Compound	Space group	Case	Method	Remark	Calculated smallest direct gap [eV]	observed
moschelite (mercurous iodide)	-	-	HSE06@PBE	-	2.577	-
Ag3TaSb2O9	P-3m1	lattice fixed to that of Na3TaSb2O9	PBE0@PBE	-	4.072	-
Al2PAs	Cm	-	HSE06@PBE	-	2.557	-
GaAlAsSb	R3m	+3% shear, axes [1-100] and [11-20]	GW (G0W0 from PBE)	doubtful: the step to a band edge, which was taken from another method's bands, may not hold here	1.028	-
PbZrTe3	P4mm	-	RPBE	-	0.625	-
ordered ZrS1.25Se0.75	-	free-standing 2D crystal, strained +3.2% along both in-plane axes	GFN1-xTB (tight binding)	-	0.823	-
BiInS2Te	Imm2	-	HSE06@PBE	-	1.983	-
titanium orthosilicate	P2	under biaxial strain of +3% in the (010) plane	PBEsol0	-	5.995	-
2H-CuGaO2	P63/mmc	-	mBJ	-	2.558	CuGaO2 (Pna21): optical gap = 1.47 eV (at an unstated temperature, by diffuse reflectance, on a powder)
ordered Cd0.5Zn0.5Cl2	-	free-standing 2D crystal, strained +3.6% along both in-plane axes	HSE06@PBE	-	5.104	-
In2ScAlO6	P-6m2	-	HSE06	-	4.146	-
alpha-cesium antimony chloride	P321	(11-20)-plane biaxial strain: -2.25%, cell clamped out of plane	PBE	-	2.378	unstrained Cs3Sb2Cl9 (orthorhombic beta phase, Pnma): optical gap = 2.86 eV (UV-vis absorption)
MgZn6O7	C2/m	uniaxial strain ∥ [010]: +2.4%, transverse dimensions constant	PBEsol	-	1.097	-
pyrophanite (MnTiO3)	R-3	-	SCAN	-	1.764	-
TiSi3O8	P3	under 1.5 GPa pressure	LDA	-	4.402	-
rock-salt lithium chloride	-	under 6 GPa pressure	GW (G0W0 from PBE)	-	9.914	LiCl (Fm-3m) at ambient pressure: band gap = 9.4 eV
cubic perovskite potassium calcium fluoride	-	-	HSE06@PBE	-	8.446	KCaF3 (Pnma): band gap = 10.86 eV
InGaPSb	P3m1	-	r2SCANh	-	0.781	-
AgInAsI	R3m	under biaxial strain of -4.5% in the (11-20) plane	LDA	doubtful: the gap is so narrow that the bands may be crossed or inverted	0.097	-
TaNbO5	Immm	-	HSE06	-	3.391	-
cubic lead zirconate	-	lattice fixed to that of BaZrO3	RPBE	-	2.467	-
Cd10SSe8Te	Cm	-	HSE06@PBE	-	1.135	-
CuPt-ordered GaP0.5As0.5	-	-	LAK	-	1.645	GaP0.5As0.5 (alloy, F-43m): smallest direct gap = 2.04 eV (polycrystal, 1e+17 carriers per cm³, 300 K, electroreflectance)
silica	P6222	under uniaxial strain of +1% in the [0001] direction	PBE0@PBE	-	8.281	unstrained SiO2 (P42/mnm): optical gap = 8.75 eV (single crystal, 290 K, optical absorption threshold)